Task: estimate the GGA-PBEsol result for ScGaAlN3 (Imm2, no. 44) (at 7.5 GPa).
Answer: volume 9.4 Å³/atom

Task: estimate the GGA-PBEsol result for Au6LiAg (Cmmm, no. 65) (-0.75% uniaxial strain along [010]) (remark: without LO-TO splitting).
Answer: highest zone-center phonon frequency 295 cm-1

Task: estimate the MACE-MPA-0 (machine-learned potential) result for LuAsO4 (P4/nbm) (remark: without LO-TO splitting).
Answer: highest zone-center phonon frequency 758 cm-1
Experiment gives LuAsO4 (I41/amd) a highest zone-centre phonon of 905 cm⁻¹ (polarised Raman).

Q: What does GGA-PBEsol give for VRh (Cmcm, no. 63)?
A: The elastic Debye temperature is 462.6 K.

Task: estimate the r2SCAN+rVV10 result for Sn2Ge2SSe3 (Pm, no. 6).
Answer: formation energy -0.36 eV/atom

Q: What does AM05 give for HgPbSe2 (Pmc2_1, no. 26)?
A: The volume is 33.2 Å³/atom.

Q: What does GGA-PBEsol give for CaCdBr2 (R-3m, no. 166)?
A: The mean electronic relative permittivity is 4.247, the long-wavelength refractive index (mean over directions) is 2.061 and the birefringence (extraordinary less ordinary index) is -0.348.

Task: estimate the GGA-PBEsol result for NaCl-type tin(II) selenide.
Answer: volume 26.3 Å³/atom
In experiments on it, the volume is 27.27 Å³/atom (diffraction).

Q: What does LDA (VWN) give for Pd3Zn (Pm-3m) (-1.5% biaxial strain in the (001) plane)?
A: The density of states within about 0.2 eV of the Fermi level is 1.038 states/eV per atom and the mean Fermi velocity is 3.535 10⁵ m/s.

Task: estimate the r²SCAN result for ZrAuHg4 (P6/mmm, no. 191).
Answer: formation energy 0.00 eV/atom

Task: estimate the PET-MAD-S 1.6 (machine-learned potential) result for titanium(II) sulfide (TiS) (P6_3/mmc, no. 194).
Answer: lowest optical phonon at the zone centre (negative if imaginary) 217.2 cm⁻¹

Task: estimate the r²SCAN result for Ru2PtAl3 (Cmmm) (at 3 GPa).
Answer: lattice constant a 4.170 Å, lattice constant b 12.55 Å, lattice constant c 3.049 Å, density 9.954 g/cm³, mean distance to the nearest neighbour 2.558 Å and shortest distance from Al to its first shell of neighbours 2.546 Å